## Ba2SrYSe4 (space group P2/m)
r²SCAN+rVV10 results
atomic volume: 30.7 Å³/atom

## Co3Fe5 (space group P4/mmm, No. 123)
r2SCAN results
atomic volume: 11.5 Å³/atom

## Ba3P4 (space group Fdd2, No. 43)
r²SCAN+rVV10 results
atomic volume: 29.8 Å³/atom
experiment: volume 29.74 Å³/atom (diffraction)

## ReHoB4 (space group Pbam, No. 55)
r2SCAN results
atomic volume: 10.2 Å³/atom

## YCo6Zn6 (space group Immm)
r2SCAN results
atomic volume: 13.5 Å³/atom

## Sr2Cs3Br2Cl5 (space group I4/mmm, No. 139)
r²SCAN+rVV10 results
atomic volume: 38.0 Å³/atom

## UKCs2Se4 (space group P2/m, No. 10)
r²SCAN+rVV10 results
atomic volume: 35.3 Å³/atom

## Pd9La2Sb3 (space group Cmcm, No. 63)
r2SCAN results
atomic volume: 19.0 Å³/atom

## Hf2ZrGa (space group P4/mmm)
r2SCAN results
atomic volume: 20.0 Å³/atom

## Zn3Au2IrZr3 (space group P-62m, No. 189)
r2SCAN results
atomic volume: 17.6 Å³/atom

## Ga2Mn3NbC2 (space group P3m1, No. 156)
r2SCAN results
atomic volume: 12.3 Å³/atom

## Ni6Si2P (space group P-62m)
r2SCAN results
atomic volume: 10.9 Å³/atom